Calculations on cubic ReRuFeAl (F-43m) (in the unit cell of MnRuFeAl) with PBEsol yield a net magnetic moment of 0.38 μB per atom.
Calculations on cubic NbWCo4 (F-43m) with PBEsol yield a net magnetic moment of 0.14 μB per atom.
Calculations on orthorhombic NiPd4In (Cmmm) (pressurized to 6 GPa) with r2SCAN+rVV10 yield a net magnetic moment of 0.18 μB per atom.
Calculations on orthorhombic Ba2MnS3 (Pnma) with r2SCAN (remark: not the ground state) yield a net magnetic moment of 0.83 μB per atom.
With HISS, we obtain for rhombohedral MnPd2Al4 (R-3m) a net magnetic moment of 0.55 μB per atom.
Calculations on cubic MnAu2Sn (Fm-3m) with r2SCAN yield a net magnetic moment of 1.09 μB per atom.
Calculations on tetragonal Ru2CoPt4Cu (P4/mmm) with PBEsol yield a net magnetic moment of 0.47 μB per atom.
Calculations on Rb3ReH6 (Fm-3m) (on the lattice of Cs3ReH6) with r2SCAN yield a net magnetic moment of 0.20 μB per atom.
Calculations on trigonal Pt2PdMn3 (P3m1) (AFM, alternating (11-20) planes) with v2-sregTM yield a net magnetic moment of 0.00 μB per atom.
With HSE06+D3, we obtain for monoclinic C4H12CuN2O4 (P2_1/c) (pressurized to 0.5 GPa) a net magnetic moment of 0.04 μB per atom.
With r2SCAN, we obtain for Fe2PtPd3Ir2 (Pmmm) a net magnetic moment of 1.16 μB per atom.
With r2SCAN, we obtain for orthorhombic Ti2FeCo2 (Immm) (remark: doubtful) a net magnetic moment of 0.55 μB per atom.
Calculations on trigonal Pb3HfTiMnO9 (P3m1) with LDA yield a net magnetic moment of 0.20 μB per atom.
With PBEsol, we obtain for orthorhombic NbCo5 (Cmmm) (FM spin arrangement) a net magnetic moment of 0.76 μB per atom.
With LDA, we obtain for hexagonal CoCu15 (P-6m2) (remark: doubtful) a net magnetic moment of 0.00 μB per atom.
Calculations on trigonal FeCo9Pt2 (P3m1) with r2SCAN yield a net magnetic moment of 1.64 μB per atom.
Calculations on tetragonal CrPd2Ag (P4/mmm) with HSE06 yield a net magnetic moment of 0.98 μB per atom.
With TASK, we obtain for trigonal CaInVF6 (P312) (-1% strain applied along the [0001] axis) a net magnetic moment of 0.22 μB per atom.
With vdW-DF2, we obtain for monoclinic Mn3Pd5 (P2/m) a net magnetic moment of 0.00 μB per atom.
Calculations on TiCrIrZn (F-43m) (spins parallel) with AM05 yield a net magnetic moment of 0.72 μB per atom.
Calculations on elpasolite Cs2NaTbCl6 with PBEsol+SOC yield a net magnetic moment of 0.59 μB per atom.
Calculations on CoPd3Pt3 (R3m) (on the lattice of CoPd3Ni3) with r2SCAN yield a net magnetic moment of 0.44 μB per atom.
With LDA, we obtain for rhombohedral MoRuCoAl9 (R3) a net magnetic moment of 0.09 μB per atom.
Calculations on cubic Co2GaGe (Fm-3m) (in the unit cell of Co2AlGe) with HSE06 yield a net magnetic moment of 0.44 μB per atom.
Calculations on tetragonal MnPtAg2 (P4/mmm) (pressurized to 2.5 GPa) with r2SCAN yield a net magnetic moment of 1.19 μB per atom.
With vdW-DF-cx, we obtain for hexagonal MgMn5Se6 (P-62m) a net magnetic moment of 2.07 μB per atom.
With LDA+U, we obtain for trigonal Ba3NiNb2O9 (P-3m1) (-2.25% strain applied along the [11-20] axis) a net magnetic moment of 0.13 μB per atom. Experimentally, unstrained Ba3NiNb2O9 (P-3m1) has a saturation moment per atom of 0.1467 μB (polycrystal, in a saturating field, 1.4 K, high-field DC magnetization).
With PBEsol, we obtain for SrMoF6 (R-3) a net magnetic moment of 0.25 μB per atom.
Calculations on tetragonal ScMnPt2 (P4/mmm) (-1.2% (001) biaxial strain) with r2SCAN yield a net magnetic moment of 0.98 μB per atom.
Calculations on tetragonal ZrVCu2Pb4 (P4mm) with HSE06 yield a net magnetic moment of 0.36 μB per atom.
Calculations on cubic TiIrCo4 (F-43m) (-1.2% strain applied along the [001] axis) with r2SCAN (remark: doubtful) yield a net magnetic moment of 1.16 μB per atom.
With r2SCAN, we obtain for tetragonal BeMnO2 (I-42d) (in the unit cell of BeMgO2) a net magnetic moment of 1.25 μB per atom.